First-principles data

formula  space group  system  theory  result  lab value
Fe6CoPt2Ni  P4mm  -  SevenNet-l3i5 (machine-learned potential)  shear modulus (VRH average) 48.31 GPa; Hill-averaged Young's modulus 132.5 GPa; single-crystal elastic constant C11 205.7 GPa; single-crystal elastic constant C12 135.7 GPa; single-crystal elastic constant C13 166.6 GPa; single-crystal elastic constant C33 216.7 GPa  -
barium calcium arsenide Ba$_2$CaAs$_2$  Cmc2$_1$, orthorhombic  -  PET-OMat-S (machine-learned potential)  shear modulus (VRH average) 16.35 GPa; Hill-averaged Young's modulus 41.51 GPa; ν$_H$ 0.270; polycrystalline longitudinal sound velocity 3.510 km/s; v$_t$ (polycrystal) 1.972 km/s; Debye characteristic temperature from elastic data 196.6 K  -
intermetallic TiPd$_2$Cu$_4$  C2/m, monoclinic  -  PET-MAD-S 1.6 (machine-learned potential)  shear modulus (VRH average) 61.49 GPa; Hill-averaged Young's modulus 161.4 GPa; ν$_H$ 0.313; polycrystalline longitudinal sound velocity 4.926 km/s; v$_t$ (polycrystal) 2.571 km/s; Debye characteristic temperature from elastic data 363.0 K  -
Rb5CuO2Te  P4/mmm  on the lattice of Cs5CuO2Te  r2SCAN  shear modulus (VRH average) 6.76 GPa; Hill-averaged Young's modulus 16.66 GPa; single-crystal elastic constant C11 20.01 GPa; single-crystal elastic constant C12 3.23 GPa; single-crystal elastic constant C13 6.71 GPa  -
intermetallic Sc$_2$MnCuPb$_4$  Amm2, orthorhombic  -  SevenNet-l3i5 (machine-learned potential)  shear modulus (VRH average) 14.98 GPa; Hill-averaged Young's modulus 41.57 GPa; ν$_H$ 0.387; polycrystalline longitudinal sound velocity 2.919 km/s; v$_t$ (polycrystal) 1.252 km/s; Debye characteristic temperature from elastic data 149.1 K  -
niobium vanadium silicide Nb$_2$V$_2$Si$_3$  C2/m, monoclinic  -  MACE-MPA-0 (machine-learned potential)  shear modulus (VRH average) 64.38 GPa; Hill-averaged Young's modulus 169.6 GPa; ν$_H$ 0.317; polycrystalline longitudinal sound velocity 6.256 km/s; v$_t$ (polycrystal) 3.238 km/s; Debye characteristic temperature from elastic data 443.9 K  -
aluminum lutetium scandium oxide Al$_3$LuSc$_2$O$_9$  P3m1, trigonal  -  MACE-MPA-0 (machine-learned potential)  shear modulus (VRH average) 29.86 GPa; Hill-averaged Young's modulus 78.47 GPa; single-crystal elastic constant C11 229.6 GPa; single-crystal elastic constant C12 128.3 GPa; single-crystal elastic constant C13 16.72 GPa; single-crystal elastic constant C33 54.91 GPa  -
FeNi5  C2/m  -  EAM (force field)  shear modulus (VRH average) 75.82 GPa; Hill-averaged Young's modulus 197.6 GPa; ν$_H$ 0.303; polycrystalline longitudinal sound velocity 5.528 km/s; v$_t$ (polycrystal) 2.937 km/s; Debye characteristic temperature from elastic data 439.4 K  -
intermetallic PtFe  R$\bar{3}$m, rhombohedral  -  EAM (force field)  shear modulus (VRH average) 49.61 GPa; Hill-averaged Young's modulus 137.7 GPa; single-crystal elastic constant C11 313.7 GPa; single-crystal elastic constant C12 173.5 GPa; single-crystal elastic constant C13 139.1 GPa; single-crystal elastic constant C33 312.2 GPa  PtFe (P4/mmm): shear modulus = 90.5 GPa (293 K, electromagnetic acoustic resonance), Young's modulus = 237.2 GPa (293 K, electromagnetic acoustic resonance)
magnesium beryllium zinc selenide MgBeZn$_2$Se$_4$  Aem2, orthorhombic  -  MACE-MPA-0 (machine-learned potential)  shear modulus (VRH average) 27.17 GPa; Hill-averaged Young's modulus 70.70 GPa; maximum phonon frequency at Γ (simulation cell) 469.6 cm⁻¹; relative energy vs. I$\bar{4}$2m ordering 4.619 meV atom⁻¹; ν$_H$ 0.301; polycrystalline longitudinal sound velocity 4.676 km/s  -
VTa2Si2  P4/mbm  -  MACE-MPA-0 (machine-learned potential)  shear modulus (VRH average) 126.2 GPa; Hill-averaged Young's modulus 318.4 GPa; single-crystal elastic constant C11 353.5 GPa; single-crystal elastic constant C12 160.4 GPa; single-crystal elastic constant C13 155.6 GPa; single-crystal elastic constant C33 351.5 GPa  -
Ti$_2$Fe$_2$Rh$_2$InAl  P$\bar{4}$m2, tetragonal  -  PET-OMat-S (machine-learned potential)  shear modulus (VRH average) 94.41 GPa; Hill-averaged Young's modulus 240.4 GPa; single-crystal elastic constant C11 301.9 GPa; single-crystal elastic constant C12 109.2 GPa; single-crystal elastic constant C13 119.7 GPa; single-crystal elastic constant C33 289.7 GPa  -